When yellow thallium monoiodide is calculated with optB88-vdW, the atomic volume is 39.7 Å3/atom. Measurements on it find a volume of 38.86 Å³/atom (diffraction).
When rhombohedral In2CTe in R-3m is calculated with SCAN, the density of states within about 0.2 eV of the Fermi energy is 0.315 states/eV per atom and the mean Fermi speed is 8.355 10⁵ m/s.
When Y2InGaO6 in P-6m2 is calculated with GLLB-SC, the calculated energy band gap is 4.75 eV.
We ran GGA-PBEsol on AlB2-type titanium diboride ((11-20) biaxial strain, ε = -1%) and found that its atomic volume is 8.2 Å3/atom. When unstrained TiB2 (P6/mmm) is measured, the volume is 8.55 Å³/atom (diffraction).
When CaCu5-type LaCu5 is calculated with vdW-DF-C09, the E_f is -0.13 eV atom⁻¹. As measured, it has a formation enthalpy of -75.7 kJ/mol (298 K).
When orthorhombic ditantalum pentoxide in Cmmm ((001) biaxial strain, ε = +2.25%) is calculated with GGA-PBE, the lowest Γ-point phonon frequency excluding acoustic modes (imaginary reported as negative) is -103.7 1/cm, the direction-averaged optical dielectric constant is 5.492 and the direction-averaged n(0) is 2.344. As measured, unstrained Ta2O5 (phase not stated) has an electronic permittivity of 4.84 (from refractive index squared) and a refractive index of 2.28 (at 400 nm).
When SnGeSi6 in R3m (+3.6% biaxial strain in the (0001) plane) is calculated with GGA-PBE, the ΔE vs. the undeformed cell is 29.68 meV/atom and the direction-averaged in-plane stress σ_ip (positive for tension) is 5.564 GPa.
When tetragonal FeIr6Pd in P4/mmm is calculated with MACE-MPA-0 (machine-learned potential), the VRH shear modulus G is 166.3 GPa, the E_Hill is 425.3 GPa, the elastic constant C11 is 490.9 GPa, the elastic constant C12 is 239.6 GPa, the elastic constant C13 is 231.2 GPa and the elastic constant C33 is 494.1 GPa.
We ran HSE06@PBE on HfZrCl8 in P-1 (-1.2% biaxial strain in the (100) plane) and found that its calculated energy band gap is 5.18 eV.
We ran GGA-PBE on orthorhombic VW in Cmmm ((001)-plane biaxial strain: -4.5%, cell clamped out of plane) and found that its density of states within about 0.2 eV of the Fermi energy is 0.776 states/eV per atom, its mean Fermi speed is 5.666 10⁵ m/s, its ΔE vs. the undeformed cell is 120.2 meV/atom and its direction-averaged in-plane stress σ_ip (positive for tension) is -31.36 GPa.
When tetragonal RuFe2Pt in P4/mmm ((001) biaxial strain, ε = +0.5%) is calculated with GGA-PBEsol, the atomic volume is 12.9 Å3/atom.
We ran PET-OMat-S (machine-learned potential) on trigonal CoCu5Sn6 in P-3m1 and found that its VRH shear modulus G is 29.87 GPa, its E_Hill is 79.25 GPa, its elastic constant C11 is 111.4 GPa, its elastic constant C12 is 72.66 GPa, its elastic constant C13 is 51.83 GPa and its elastic constant C33 is 111.8 GPa.
We ran EAM (force field) on σ-Ta2Al in P42/mnm and found that its atomic volume is 18.1 Å3/atom.
We ran GGA-PBE on KInS2 in R-3m and found that its electron effective mass is 0.21 m_0.
We ran DFT-LDA on tetragonal AlZn in P4/mmm and found that its density of states within about 0.2 eV of the Fermi energy is 0.378 states/eV per atom and its mean Fermi speed is 13.90 10⁵ m/s.
We ran HSEsol on trigonal InGaN2 in P3m1 and found that its calculated minimum direct band gap is 1.214 eV. When In0.5Ga0.5N (alloy, wurtzite, P63mc) is measured, the band gap is 1.75 eV (film, 295 K, optical absorption).
When rhombohedral ZnSnAsSb in R3m ([1-100] axis strained uniaxially by +1%) is calculated with PET-OMAD-S (machine-learned potential), the ΔE vs. the undeformed cell is 0.585 meV/atom and the σ (uniaxial, tension positive) is 0.674 GPa.
We ran GGA-PBE on YZrSe2 in R-3m (at 6 GPa) and found that its atomic volume is 21.0 Å3/atom.
We ran GGA-PBEsol on orthorhombic Na3LiGe4 in Pnma and found that its atomic volume is 23.2 Å3/atom.
We ran GGA-PBE on Ba2HfTiSe6 in Pmm2 (remark: doubtful) and found that its density of states within about 0.2 eV of the Fermi energy is 0.106 states/eV per atom.
We ran GGA-PBEsol on hexagonal elemental tin in P63/mmc and found that its density of states within about 0.2 eV of the Fermi energy is 0.051 states/eV per atom, its VRH shear modulus G is 22.24 GPa, its E_Hill is 56.77 GPa, its elastic constant C11 is 74.27 GPa, its elastic constant C12 is 29.75 GPa and its elastic constant C13 is 22.46 GPa. Experiment gives Sn (I41/amd) a shear modulus of 21 GPa. Experiment gives Sn (tetragonal, I41/amd) a Young's modulus of 49.9 GPa.
When trigonal Pb3Ge13 in P3m1 (2 GPa) is calculated with GGA-PBE, the a is 4.172 Å, the c-axis length is 27.85 Å, the theoretical density is 6.195 g cm⁻³, the mean NN distance is 2.521 Å, the shortest Ge–neighbor distance in the first coordination shell is 2.449 Å and the largest Ge–ligand distance in the first coordination shell is 2.761 Å.
When trigonal CdHgSSe in P3m1 is calculated with Stillinger-Weber (force field), the bulk modulus is 58 GPa.
We ran DFT-LDA on monoclinic HMnO2 in P21/c ([100] axis strained uniaxially by -1.5%) and found that its a is 4.962 Å, its b-axis lattice constant is 4.745 Å, its c-axis length is 5.042 Å, its theoretical density is 5.363 g cm⁻³, its mean NN distance is 1.365 Å and its shortest O–neighbor distance in the first coordination shell is 1.163 Å. As measured, unstrained HMnO2 (manganite, P21/c) has a density of 4.3 g/cm³ (specific gravity).
We ran DFT-LDA on tetragonal CuIn in P4/mmm (Cmmm symmetry prior to relaxation) (remark: doubtful: it includes the strain energy of another functional's geometry) and found that its energy relative to the P4/mmm phase is -0.44 meV/atom.
When hexagonal Nb3MoS8 in P-6m2 is calculated with TPSS (remark: doubtful: it includes the strain energy of another functional's geometry), the E_f is -0.99 eV atom⁻¹.
When monoclinic In3GaN3Sb in Pm is calculated with GGA-PBEsol, the theoretical density is 6.355 g cm⁻³, the mean NN distance is 2.151 Å, the a is 6.311 Å, the b-axis lattice constant is 3.415 Å, the c-axis length is 7.047 Å and the conventional unit cell angle β is 96.11 °.
When rhombohedral RuCo3Si4 in R3 (+1% [1-100] uniaxial strain, lateral dimensions fixed) is calculated with GGA-PBEsol, the mean NN distance is 2.311 Å, the shortest Ru–neighbor distance in the first coordination shell is 2.366 Å and the largest Ru–ligand distance in the first coordination shell is 2.808 Å.
When orthorhombic diniobium pentoxide in Cmmm ([001] axis strained uniaxially by +2%) is calculated with r²SCAN, the harmonic mean of the directional hole effective masses is 2.110 m_0, the ΔE vs. the undeformed cell is 10.83 meV/atom and the σ (uniaxial, tension positive) is 12.32 GPa.
We ran GGA-PBE on Pb2SSe in R-3m (+4.5% biaxial strain in the (0001) plane, other dimensions held) and found that its ΔE vs. the undeformed cell is 36.09 meV/atom and its direction-averaged in-plane stress σ_ip (positive for tension) is 4.151 GPa.
We ran DFT-LDA on trigonal Zr2TiSe6 in P-3m1 and found that its density of states within about 0.2 eV of the Fermi energy is 0.479 states/eV per atom.
When orthorhombic Ge2N2O in Imm2 is calculated with GGA-PBE, the VRH shear modulus G is 54.01 GPa, the E_Hill is 132.1 GPa and the energy relative to the Cmc21 phase is 24.68 meV/atom.